Compound	Symmetry	System	Theory	Result	expt.
Ti4N	Pm-3m	-	GGA-PBEsol	electronic DOS in a window of about ±0.4 eV centered on the Fermi energy 0.978 states/eV per atom	-
strontium rhodium cobalt silicide (SrRhCoSi2)	I-4m2	(100) facet, 8.0 Å film	DFT-LDA	electronic DOS in a window of about ±0.2 eV centered on the Fermi energy 0.542 states/eV per atom	-
scandium indium nitride (ScIn2N3)	P3m1	Sc_In⁰ defect (site 1 of 2), 24-atom cell, from the pure elements	PET-OMat-S (machine-learned potential)	formation energy E_f -3.39 eV	-
ordered InP0.75Sb0.25	R3m	(11-20) facet, 4.3 Å film	HSE	calculated minimum direct energy gap 2.432 eV	-
silver indium gallium telluride (Ag2InGaTe4)	I-42m	(100) facet, 15.7 Å film	HSE	calculated bandgap 1.13 eV	AgGa0.5In0.5Te2 (alloy, I-42d): band gap 1.16 eV (film, 295 K, optical absorption edge)
Sn2SiSeS3	Cm	-	GGA-PBEsol	m_e* 0.44 m0	-
Ga4TeSeS2	Pm	-	r²SCAN+D3(BJ)	volume 24.8 Å³ per atom	-
Ag5F3Br2	C2/m	neutral Ag vacancy (10-fold site), 30-atom cell, from the pure elements	MACE-MPA-0+D3(BJ) (machine-learned potential)	formation energy E_f 0.06 eV	-
Ti3N	R-3c	(10-10) surface, 5.9 Å film	GGA-PBEsol	electronic DOS in a window of about ±0.2 eV centered on the Fermi energy 1.075 states/eV per atom	-
Ti4C3Bi	P6_3/mmc	As_Bi defect, 12.5% As	r²SCAN	lattice parameter a 3.165 Å; lattice parameter c 23.52 Å; average distance from the dopant site to its 12 nearest neighbors 3.034 Å; relative change in mean atomic volume -1.187 %	-
Y4AgAl3	P4/mmm	(110) surface, 12.6 Å film	EV93	calculated bandgap 0.00 eV	-
barium yttrium oxide (Ba2Y2O5)	C2/m	(010) facet, 6.4 Å film	r²SCAN	conduction band minimum below the vacuum level 0.90 eV	-